DFT results

crystal  symmetry  case  functional  remark  result  observed
Ta2SSe3  Cm  -  DFT-LDA  doubtful: it includes the strain energy of another functional's geometry  heat of formation -0.93 eV per atom  -
MoW2S4Se2  P3m1, trigonal  +2% [0001] uniaxial strain  PBE+D3(BJ)  -  theoretical direct gap E_g,dir 1.411 eV  -
TlMo6S8  R-3, rhombohedral  -  r2SCAN meta-GGA  -  heat of formation -0.78 eV per atom  -
CuRuNb2  P4/mmm, tetragonal  -  r2SCAN meta-GGA  -  theoretical band gap 0.00 eV  -
BiSrO2I  Cmcm, orthorhombic  (010) biaxial strain, ε = -0.5%  DFT (PBEsol)  -  static relative permittivity 13.3  -
Sb2SeTe2  -  two-dimensional crystal, in-plane strain: +3.6%, biaxial  DFT-LDA  -  elastic strain energy 20.13 meV per atom; avg. in-plane σ_2D (tension > 0) 2.793 N/m  -
CrAsS4  -  two-dimensional crystal  SCAN  not the ground state  electron affinity 5.57 eV  -
Ga8As5Sb3  Cm  +1.5% uniaxial strain along [001]  DFT (PBE)  -  elastic strain energy 1.530 meV per atom; uniaxial stress (tension positive) 1.310 GPa  -
Ag2ZnGe  Fm-3m, cubic  -  DFT (PBE)  without LO-TO splitting  highest optical phonon frequency at Γ 113 1/cm  -
Ca3Ag3PBi2  P-6, hexagonal  -  DFT-LDA  -  theoretical band gap 0.00 eV  -
ordered Mg0.5Zn0.5Cl2  C2/m, monoclinic  -  PBEsol+D3  -  average electron effective mass 0.41 m_e  -
SiPCl  P1  -1.6% uniaxial strain along [001]  r2SCAN+D3(BJ)  -  longest Si–X distance (X = first-shell neighbor) 2.130 Å; ⟨ε_⊥⟩ 0.253 %  -
ordered Ga0.5Al0.5Bi  P3m1, trigonal  -  DFT (PBEsol)  -  ρ 6.715 g cm⁻³; mean nearest-neighbor separation 2.741 Å; lattice parameter along the a axis 4.469 Å; unit-cell parameter c 7.357 Å; average Bi-site bond length (4 nearest neighbors) 2.744 Å  -
Au5Sr  P6/mmm, hexagonal  -  DFT (PBEsol)  doubtful  DOS near E_F (about ±0.2 eV) 0.345 states/eV per atom  -
V3Se4S2  -  two-dimensional crystal  DFT (PBE)  -  DOS near E_F (about ±0.2 eV) 0.555 states/eV per atom; spin polarization near the Fermi level -7.63 %; maximum site-projected spin moment 0.476 Bohr magnetons  -
rutile HfO2  P42/mnm  -  HSE06@PBE  -  theoretical direct gap E_g,dir 5.818 eV  HfO2 (phase not stated): smallest direct gap 5.9 eV
WS2  -  two-dimensional crystal, in-plane strain: -1%, biaxial  DFT (PBE)  -  work function 5.53 eV  -
rhombohedral Al4C3  -  (0001) biaxial strain, ε = +1.5%  DFT (PBEsol)  -  V/N 11.8 Å³/atom  unstrained Al4C3 (R-3m): volume 11.42 Å³/atom (diffraction)
Gd2Zr3Ir3  P63/mcm  -  PBE+U  -  heat of formation -0.57 eV per atom  -
NiCoFe2  Amm2, orthorhombic  -  DFT (PBE)  -  magnetic moment per atom 1.89 μB/atom  -
Ti2Ag  I4/mmm  at 4.5 GPa  PET-OMat-S (machine-learned potential)  -  V/N 16.6 Å³/atom  -
Al2Ga2InYAs6  Cm, monoclinic  -  DFT-LDA  -  V/N 24.6 Å³/atom  -
ZrGeSi4N8  R3m, rhombohedral  -  GFN1-xTB (tight binding)  -  theoretical band gap 1.58 eV  -
Cd2Zn3S4Se  R3m  at 0.5 GPa  DFT (PBEsol)  -  theoretical band gap 1.21 eV  -